CsAgO (I4/mmm) / CAM-B3LYP / mean atomic volume: 28.3 A^3/atom [experiment: volume 26.96 Å³/atom (diffraction)]
Ni2In (No. 63) / rSCAN (remark: doubtful: it includes the strain energy of another functional's geometry) / ΔE (vs. P63/mmc phase): -19.29 meV atom⁻¹
Al5BN5P (Cm) / HSE / theoretical Eg^dir: 1.762 eV
RbSbV2O6 (No. 121) / GGA-PBEsol / magnetic moment: 0.05 Bohr magnetons per atom
In8As7Sb (No. 146), uniaxial strain ε = +3% along [11-20] / HSE / theoretical Eg^dir: 0.306 eV
Ta2Cu2C (No. 166) / SevenNet-l3i5 (machine-learned potential) (remark: without LO-TO splitting) / highest phonon wavenumber at q = 0 (without LO–TO splitting): 595 cm⁻¹
LiSbSe2 (No. 166) / PET-OMat-S (machine-learned potential) / mean atomic volume: 23.5 A^3/atom
Ru3Pt2PdNi6 (Pmm2) / HSE / electronic density of states near the Fermi level (within about 0.4 eV): 0.979 states/eV per atom
Nb3WTi2C6 (No. 12) / GGA-PBEsol / electronic density of states near the Fermi level (within about 0.4 eV): 0.345 states/eV per atom
O3-NaScO2, shear strain of +2.25% between the [0001] and [1-100] directions / PET-OMat-S (machine-learned potential) / energy relative to the unstrained structure: 0.796 meV atom⁻¹ / σ_shear: 0.998 GPa
Nb2O5 (C2/m), +2.25% shear strain between [100] and [010] / rSCAN / directionally averaged hole effective mass (harmonic mean): 1.226 m0
AgAlSnS4 (No. 5) / HSE / mean atomic volume: 24.3 A^3/atom
Ag3NbSeTe3 (No. 46), ordering with Cm symmetry, 42% of pairs unlike / GGA-PBEsol / directionally averaged hole effective mass (harmonic mean): 0.436 m0 / energy relative to the R3m ordering: 2.769 meV atom⁻¹
Ti2Mo2Ru (I4/mmm), +2.4% uniaxial strain along [100] / HSE / theoretical VBM–CBM gap: 0.00 eV
Co2B (I4/mcm), +2.4% biaxial strain in the (001) plane / r²SCAN / electronic density of states near the Fermi level (within about 0.2 eV): 0.652 states/eV per atom / spin polarisation in the vicinity of the Fermi level: -67.74 % / largest local magnetic moment (spin contribution): 1.484 Bohr magnetons [experiment: unstrained Co2B (tetragonal CuAl2-type, I4/mcm): ordered moment 0.8 μB (for Co)]
MoFe7 (No. 187) / AM05 / theoretical VBM–CBM gap: 0.00 eV
TiRuSi (No. 189) / PET-MAD-S 1.6 (machine-learned potential) / heat of formation: -0.92 eV per atom
LaYNi4Ga2 (No. 187) / GGA-PBEsol / mean atomic volume: 16.7 A^3/atom
RuIrCuZn (No. 216) / DFT-LDA (remark: doubtful: the average over energy may be far from the value at the Fermi level itself, and can even change the other way) / electronic density of states near the Fermi level (within about 0.2 eV): 0.918 states/eV per atom
cinnabar (HgS) (P3221) / HSE06+D3 / theoretical VBM–CBM gap: 2.58 eV [experiment: band gap 2.0 eV (α (cinnabar, hexagonal))]
Zr4AsSe5 (No. 12), biaxial ε∥ = -2.4%, (001) plane / r²SCAN / mean atomic volume: 23.1 A^3/atom
WFe2Ni (No. 123) / GGA-PBEsol / longitudinal wave speed cL in a polycrystal: 5.607 km/s / speed of sound (shear waves, polycrystal): 3.110 km/s / Debye temperature derived from elastic moduli: 457.8 K
YFeTl5 (No. 139) / MACE-MPA-0 (machine-learned potential) / bulk modulus K: 41 GPa
Co3NiSe4S4 (No. 12) / MS-PBEl / theoretical VBM–CBM gap: 0.00 eV